Calculated properties

At the DFT-PBEsol level, Pt₅Cr (P6̄2m, hexagonal) (remark: not the ground state; without LO-TO splitting) shows a highest optical phonon frequency at Γ of 194 1/cm.
At the r2SCAN+SOC level, La₆As₂SbBi₃ (C2/m, monoclinic) (pressurized to 1.5 GPa) shows an average DOS within approximately ±0.4 eV of the Fermi level of 0.183 states/eV per atom.
According to PET-OMat-S (machine-learned potential), Zr2PdAl3 (R-3m) has an arithmetic mean of the Voigt and Reuss shear moduli of 74.29 GPa, an E_Hill of 184.7 GPa, a C11 of 213.9 GPa, a C12 of 54.65 GPa, a C13 of 79.55 GPa and a C33 of 226.7 GPa.
According to DFT (r2SCAN), ordered YHg₀.₇₅Zn₀.₂₅ (P4/mmm, tetragonal) (pressurized to 8 GPa) (remark: without LO-TO splitting) has a highest optical phonon frequency at Γ of 175 1/cm.
According to PET-OMat-S (machine-learned potential), TaIrPtNi (I-4m2) has an incompressibility of 259 GPa.
At the GW (G0W0@HSE06) level, BiCa₂ScO₆ (R3, rhombohedral) (sheared by +2.25% between the [0001] and [112̄0] axes) shows a calculated band gap of 4.67 eV.
According to CHGNet 0.3.0 (machine-learned potential), MoAlB MAB phase (Cmcm) (remark: doubtful: it relaxed to a cell whose proportions differ from the given one's by over 8%) has a mean atomic volume of 12.1 Å³/atom. Experiment gives it a volume of 11.61 Å³/atom (diffraction).
According to DFT-PBEsol, Mn₂PtFe₃ (Cmmm, orthorhombic) (in the unit cell of Fe₃PtPd₂) has a ⟨d_NN⟩ of 2.603 Å and a mean Mn-site bond distance (CN = 12) of 2.650 Å.
At the DFT (r2SCAN) level, CaAg2GeS4 (I222) (-0.75% uniaxial strain along [100]) shows a lowest zone-centre optic mode frequency (negative when imaginary) of 50.59 1/cm.
At the DFT-PBEsol level, TaLiNaCsS₄ (I4̄, tetragonal) shows an aggregate compressional wave velocity V_P of 3.200 km s⁻¹, a speed of sound (shear waves, polycrystal) of 1.628 km s⁻¹ and a Debye temperature from elastic constants of 181.3 K.
According to mBEEF, HfNbCN (P-6m2) (remark: doubtful: it includes the strain energy of another functional's geometry) has a formation energy of -1.11 eV per atom.
According to hybrid DFT (HSE06), ordered Zn₀.₅Cd₀.₅At₂ (P222₁, orthorhombic) has a calculated band gap of 2.67 eV.
At the SevenNet-0+D3(BJ) (machine-learned potential) level, NiSrTeO₆ (P312, trigonal) shows a mean atomic volume of 13.4 Å³/atom.
According to DFT (r2SCAN), Zr₃N₄ (R3̄m, rhombohedral) ((0001) in-plane biaxial strain of +0.8%) has an a of 3.462 Å, a length of lattice vector c of 25.18 Å, a theoretical density of 6.285 g cm⁻³, a ⟨d_NN⟩ of 2.163 Å, a smallest first-neighbour distance of zirconium of 2.063 Å and a distance from zirconium to the furthest atom in its first coordination sphere of 2.296 Å. In experiments on unstrained Zr3N4 (phase not stated), the density is 5.9 g/cm³.
According to SevenNet-0 (machine-learned potential), Sc₄C₂SbTe (P6̄m2, hexagonal) has an arithmetic mean of the Voigt and Reuss shear moduli of 43.55 GPa, an E_Hill of 110.9 GPa, a C11 of 139.8 GPa, a C12 of 61.05 GPa, a C13 of 46.43 GPa and a C33 of 146.2 GPa.
According to PET-OMat-S (machine-learned potential), Zr₃HfSc (Cm, monoclinic) ((001) in-plane biaxial strain of +2.4%) has a mean atomic volume of 23.6 Å³/atom.
According to DFT (r2SCAN), stannite SnHgCu₂S₄ ((001) in-plane biaxial strain of +0.75%) (remark: without LO-TO splitting) has a highest optical phonon frequency at Γ of 341 1/cm.
At the PBEsol on HSE06 bands + SOC level, wurtzite AlAs (P63mc) (-2.4% uniaxial strain along [0001]) shows a directionally averaged electron mobility at 300 K of 316.0 cm² V⁻¹ s⁻¹, an electron mobility μ_e in the loading direction at T = 300 K of 119.1 cm² V⁻¹ s⁻¹, a mean electron mobility transverse to the applied stress at 300 K of 414.5 cm² V⁻¹ s⁻¹ and a μ_h (300 K, directional average) of 262.5 cm² V⁻¹ s⁻¹. As measured, unstrained AlAs (F-43m) has a hole mobility of 100 cm²/(V s) (300 K). As measured, unstrained AlAs (cubic, F-43m) has an electron mobility of 180 cm²/(V s) (300 K).
At the DFT-PBEsol level, InB₃N₃P (R3m, rhombohedral) (remark: doubtful: the gap is so narrow that the bands may be inverted) shows an average electron effective mass of 0.43 m_e.
According to PET-OMat-S (machine-learned potential), Al₃Fe₄ (I4/mmm, tetragonal) (+4.5% axial strain along [001] at fixed cross-section) (remark: without LO-TO splitting) has a highest optical phonon frequency at Γ of 327 1/cm.
At the optB88-vdW level, ordered Ge₀.₇₅Si₀.₂₅ (P3m1, trigonal) shows a formation energy of 0.04 eV per atom.
According to DFT (r2SCAN), Pt₂NbMn (P4/mmm, tetragonal) has a formation energy of -0.63 eV per atom.
At the HISS level, chalcopyrite SnCdP₂ (I4̄2d, tetragonal) (sheared by +4.5% between the [110] and [001] axes) shows a calculated E_g (direct) of 1.516 eV, a strain energy of 7.729 meV/atom and a shear stress σ_s of 2.197 GPa. Measurements on unstrained SnCdP2 (chalcopyrite, I-42d) find a band gap of 1.17 eV.
At the DFT-PBEsol level, BiMgRb (P4/nmm, tetragonal) ((110) in-plane biaxial strain of -0.75%) shows a strain energy of 0.581 meV/atom and an avg. in-plane stress (+ = tension) of -0.345 GPa.